Calculated properties

Crystal & Space group & Theory & Remark & Result & measured \\
\hline
LuCrO2 & P2/c & DFT-r2SCAN & - & Néel point 273 K & - \\
Y$_{2}$NbCo$_{2}$ & Immm & DFT-r2SCAN & With all its spins parallel, the crystal lies 10 meV per spin above this order in r2SCAN, which is far less than in the model. So its spins don't follow the model, and none of these values can be relied on & Néel point 140 K; magnetic transition temperature from mean-field theory (MFT) 287 K; Curie–Weiss temperature 75 K & - \\
V$_{2}$NiGa & P4/mmm & DFT-r2SCAN & The state that began with all its spins parallel has lost its moments, and lies 42 meV per spin above this order in r2SCAN, which is far less than parallel spins do in the model. So its spins don't follow the model, and none of these values can be relied on & Néel point 330 K & - \\
LaFeGa2 & Cmcm & DFT-r2SCAN & - & Néel point 355 K; magnetic transition temperature from mean-field theory (MFT) 417 K; Curie–Weiss temperature 152 K; spin-wave bandwidth 119 meV; maximum magnon velocity v$_{max}$ 32 km/s; magnon velocity (minimum) 23 km/s & - \\
Cr6AlSn & R-3 & DFT-r2SCAN & The state that began with all its spins parallel has lost its moments, and lies 284 meV per spin above this order in r2SCAN, which is far less than parallel spins do in the model. So its spins don't follow the model, and none of these values can be relied on & Néel point 1390 K & - \\
Sc10As3P3 & P-62m & DFT-r2SCAN & - & Néel point 54 K; magnetic transition temperature from mean-field theory (MFT) 143 K; spin-wave bandwidth 280 meV & - \\
Zr4TiZn3 & P4/mmm & DFT-r2SCAN & - & Néel point 486 K; magnetic transition temperature from mean-field theory (MFT) 804 K; Curie–Weiss temperature -649 K; spin-wave bandwidth 209 meV; maximum magnon velocity v$_{max}$ 76 km/s & - \\
Mn$_{2}$TiS$_{4}$ & C2/m & DFT-r2SCAN & - & Néel point 68 K; magnetic transition temperature from mean-field theory (MFT) 170 K; spin-wave bandwidth 19 meV & - \\
Cu$_{2}$Fe$_{2}$Ge$_{4}$O$_{13}$ & P2$_{1}$/m & DFT-r2SCAN & - & Néel point 67 K; magnetic transition temperature from mean-field theory (MFT) 158 K; Curie–Weiss temperature -183 K; spin-wave bandwidth 43 meV; maximum magnon velocity v$_{max}$ 8.0 km/s; magnon velocity (minimum) 3.8 km/s & Néel temperature 39 K (from susceptibility and heat capacity, on a single crystal) \\
manganese phosphorus trisulfide (MnPS$_{3}$) & C2/m & DFT-r2SCAN & - & Néel point 108 K; magnetic transition temperature from mean-field theory (MFT) 197 K; Curie–Weiss temperature -236 K; spin-wave bandwidth 20 meV; maximum magnon velocity v$_{max}$ 11 km/s; magnon velocity (minimum) 1.0 km/s & Néel temperature 78.6 K (monoclinic), Curie-Weiss temperature -217 K, highest magnon energy 11.55 meV (at 1.8 K, by inelastic neutron scattering, on a single crystal) \\